Computed values

KSe<sub>4</sub>Sn<sub>2</sub> [P1, No. 1], Te-on-Se substitution (site 2 of 5), substitution level 1/16 / r²SCAN / cell parameter a: 6.527 Å / b: 7.615 Å / c: 10.15 Å / doped-site bond distance d<sub>avg</sub>, averaged over the 2 nearest neighbours: 2.791 Å / lattice volume change on a per-atom basis: 1.147 %
2H delafossite AgAlO<sub>2</sub>, Te-on-Al substitution, substitution level 1/8 / r²SCAN / cell parameter a: 2.944 Å / c: 12.57 Å / doped-site bond distance d<sub>avg</sub>, averaged over the 6 nearest neighbours: 2.123 Å / lattice volume change on a per-atom basis: 7.130 %
AgGe<sub>4</sub>Ir<sub>3</sub>Sr<sub>2</sub> [C222, No. 21] / r²SCAN / cell parameter a: 6.181 Å / b: 6.184 Å / c: 10.17 Å
BaIrO<sub>6</sub>Sc [P312, No. 149] / r²SCAN / cell parameter a: 5.341 Å / c: 5.679 Å
Ba<sub>2</sub>InO<sub>6</sub>Sb [Fm-3m, No. 225], P-on-Sb substitution, substitution level 1/4 / r²SCAN / cell parameter a: 8.212 Å / doped-site bond distance d<sub>avg</sub>, averaged over the 6 nearest neighbours: 1.779 Å / lattice volume change on a per-atom basis: -3.003 %
Ga6PAs5 [Pm], Zn substituting for Ga (site 3 of 6), 1 in 12 / r²SCAN / cell parameter a: 6.887 Å / b: 3.970 Å / c: 9.758 Å / doped-site bond distance d<sub>avg</sub>, averaged over the 4 nearest neighbours: 2.409 Å / lattice volume change on a per-atom basis: -0.328 %
Sr2CeIrO6 [P21/c] / GGA-PBEsol / cell parameter a: 5.789 Å / b: 5.843 Å / c: 9.991 Å [experiment: a = 5.834, b = 5.844 Å (powder, 295 K, X-ray Rietveld, on the paper's own axes)]
wurtzite TeZn, Sn-on-Te substitution, substitution level 1/18 / r²SCAN / cell parameter a: 4.290 Å / c: 7.168 Å / doped-site bond distance d<sub>avg</sub>, averaged over the 4 nearest neighbours: 2.632 Å / lattice volume change on a per-atom basis: -0.101 %
PdRh<sub>6</sub>Ru [P4/mmm, No. 123] / r²SCAN / cell parameter a: 3.806 Å / c: 7.636 Å
Bi2Ge3O9 [P63/m], Ta substituting for Ge, 1 in 6 / r2SCAN+D3(BJ) / cell parameter a: 7.091 Å / c: 9.943 Å / doped-site bond distance d<sub>avg</sub>, averaged over the 4 nearest neighbours: 1.849 Å / lattice volume change on a per-atom basis: 4.383 %
Hf<sub>2</sub>IrNi<sub>3</sub>Si<sub>4</sub> [P-4m2, No. 115], Al-on-Ni substitution (8-fold site), substitution level 1/12 / r²SCAN / cell parameter a: 3.747 Å / c: 9.873 Å / doped-site bond distance d<sub>avg</sub>, averaged over the 8 nearest neighbours: 2.537 Å / lattice volume change on a per-atom basis: 0.811 %
Ti6Cr2C3N5 [P1] / GGA-PBEsol / cell parameter a: 2.975 Å / b: 6.633 Å / c: 7.849 Å
AlInTi<sub>2</sub> [P4/mmm, No. 123] / r²SCAN / cell parameter a: 2.895 Å / c: 8.352 Å
Cu<sub>8</sub>Ni [I4/mmm, No. 139] / r²SCAN / cell parameter a: 7.548 Å / c: 3.568 Å / density: 9.265 g cm⁻³ / mean NN distance: 2.503 Å / minimum nearest-neighbour distance: 2.500 Å
TaPt2 [I4/mmm], Al substituting for Pt, 1 in 18 / r²SCAN / cell parameter a: 3.394 Å / c: 8.417 Å / doped-site bond distance d<sub>avg</sub>, averaged over the 10 nearest neighbours: 2.780 Å / lattice volume change on a per-atom basis: 0.026 %
As<sub>5</sub>SY<sub>6</sub> [C2/m, No. 12], Sc-on-Y substitution (site 2 of 2), substitution level 1/18 / GGA-PBEsol / cell parameter a: 6.970 Å / b: 12.06 Å / c: 6.970 Å / doped-site bond distance d<sub>avg</sub>, averaged over the 6 nearest neighbours: 2.780 Å / lattice volume change on a per-atom basis: -0.870 %